{"compound": "CoRhO3", "space_group": "R-3", "method": "r2SCAN", "calculated electronic band gap [eV]": 1.14}
{"compound": "O10P3Tl5", "space_group": "C2", "method": "HSE06", "calculated electronic band gap [eV]": 4.17}
{"compound": "LiNpO4", "space_group": "P2_1/c", "method": "r2SCAN+rVV10", "calculated electronic band gap [eV]": 1.46}
{"compound": "ordered AgI0.5Cl0.5", "space_group": "R-3m", "method": "HSE06", "calculated electronic band gap [eV]": 1.73}
{"compound": "Bi2CsMgPt5", "space_group": "Amm2", "method": "r2SCAN+rVV10", "calculated electronic band gap [eV]": 0.00}
{"compound": "AuPtZn2", "space_group": "Cmmm", "method": "PBE", "calculated electronic band gap [eV]": 0.00}
{"compound": "KN7P4", "space_group": "Pmn2_1", "method": "HSE06", "calculated electronic band gap [eV]": 5.66}
{"compound": "PbFCl-type CaClH", "method": "HSE06", "calculated electronic band gap [eV]": 4.94}
{"compound": "alpha-GeSe", "space_group": "Pnma", "method": "r2SCAN+rVV10", "calculated electronic band gap [eV]": 1.03, "measured": "band gap = 1.13 eV (single crystal, room-temperature absorption)"}
{"compound": "HIMgO", "space_group": "Pnma", "method": "r2SCAN+rVV10", "calculated electronic band gap [eV]": 3.04}
{"compound": "ordered Hg0.5Cd0.5O", "space_group": "C2/m", "method": "DD-r2SCANH with spin-orbit coupling", "calculated electronic band gap [eV]": 2.45}
{"compound": "NbSbSi", "space_group": "I4/mmm", "method": "r2SCAN", "calculated electronic band gap [eV]": 0.00}
{"compound": "AlN3SiSr", "space_group": "Cc", "method": "HSE06", "calculated electronic band gap [eV]": 4.60}
{"compound": "Ca3N2", "space_group": "P-3m1", "method": "r2SCAN", "calculated electronic band gap [eV]": 2.24, "measured": "Ca3N2 (α, anti-bixbyite, Ia-3): band gap = 1.55 eV"}
{"compound": "LaY3", "space_group": "Pm-3m", "method": "PBE", "calculated electronic band gap [eV]": 0.00}
{"compound": "BaAg2ZrTe4", "space_group": "I-42m", "method": "r2SCAN", "calculated electronic band gap [eV]": 0.54}
{"compound": "CsSb4O6Cl", "space_group": "P6/mmm", "method": "HSE06", "calculated electronic band gap [eV]": 3.86}
{"compound": "O7P2Si", "space_group": "P6_3/m", "method": "DD-r2SCANH", "calculated electronic band gap [eV]": 10.87}
{"compound": "gamma-O8P2Zn3", "method": "HSE06", "calculated electronic band gap [eV]": 5.65}
{"compound": "C14 Laves phase ScTc2", "space_group": "P6_3/mmc", "method": "PBE", "calculated electronic band gap [eV]": 0.00, "measured": "band gap = 0 eV (a metal, no gap)"}
{"compound": "Cs2SnBr2Cl4", "space_group": "I4/mmm", "method": "HSE06", "calculated electronic band gap [eV]": 3.15}
{"compound": "BiZnO2Cl", "space_group": "P21/m", "method": "HSE06", "calculated electronic band gap [eV]": 4.62}
{"compound": "Al2NiPt", "space_group": "Fm-3m", "method": "PBE", "calculated electronic band gap [eV]": 0.00}
{"compound": "KN3Th2", "space_group": "P-3m1", "method": "r2SCAN+rVV10", "calculated electronic band gap [eV]": 1.80}
{"compound": "B2LaRh3", "space_group": "P6/mmm", "method": "PBE", "calculated electronic band gap [eV]": 0.00, "measured": "band gap = 0 eV (a metal, no gap)"}
{"compound": "anticotunnite Na2S", "method": "HSE06", "calculated electronic band gap [eV]": 3.23}
{"compound": "Al2HgTe4", "space_group": "I-4", "method": "HSE06", "calculated electronic band gap [eV]": 1.96}
{"compound": "Cu3S4Zn2", "space_group": "Pm", "method": "r2SCAN", "calculated electronic band gap [eV]": 0.00}
{"compound": "Cu2HfSi2", "space_group": "P4/nmm", "method": "r2SCAN", "calculated electronic band gap [eV]": 0.00}
{"compound": "BaCu2SSe", "space_group": "I4mm", "method": "HSE06", "calculated electronic band gap [eV]": 1.32}
{"compound": "As2BaCoRu", "space_group": "I-4m2", "method": "r2SCAN+rVV10", "calculated electronic band gap [eV]": 0.00}
{"compound": "Na2O3S", "space_group": "P-3", "method": "G0W0 with spin-orbit coupling", "calculated electronic band gap [eV]": 8.48}